Calculated properties

When Cs4Na2PAs in P-6m2 is calculated with HSE (remark: doubtful: it relaxed to a cell whose proportions differ from the given one's by over 8%), the calculated band gap is 0.7 eV.
When HgCd3S3Te in R3m (on the lattice of HgZn3S3Te) is calculated with HISS, the calculated band gap is 0.6 eV.
We ran HSE on BeGaAlSe4 in I-4 (-1.6% biaxial strain in the (001) plane) and found that its calculated band gap is 2.9 eV.
We ran WC on SrMg2O3 in Immm and found that its calculated band gap is 3.2 eV.
We ran HISS on MgCdSe2 in P-4m2 and found that its calculated band gap is 2.7 eV.
Experimentally, MgSiN2 (Pna21) has a band gap of 5.6 eV (wurtzite-type superstructure, orthorhombic, powder, X-ray absorption and emission spectroscopy). We ran M06-SX on orthorhombic MgSiN2 and found that its calculated band gap is 5.9 eV.
We ran N12 on SnC in P63mc and found that its calculated band gap is 1.0 eV.
We ran HSE on Mg5SSe4 in R3m and found that its calculated band gap is 3.6 eV.
Experiment gives AgAlO2 (Pna21) a band gap of 2.95 eV (powder). We ran GGA-PBEsol on AgAlO2 in I-42d and found that its calculated band gap is 0.5 eV.
When CaSb2TiO6 in R3 is calculated with TM, the calculated band gap is 2.8 eV.
As measured, unstrained CuGaSe2 (I-42d) has a band gap of 1.7 eV (experimental value quoted from Samanta). We ran r2SCAN+D3(BJ) on chalcopyrite CuGaSe2 in I-42d (+0.75% biaxial strain in the (110) plane) and found that its calculated band gap is 0.6 eV.
Experiment gives unstrained SrHfO3 (cubic perovskite, Pm-3m) a band gap of 6.1 eV. When SrHfO3 in Cmcm (using the SrPtO3 cell parameters) is calculated with evGW@r2SCAN, the calculated band gap is 5.1 eV.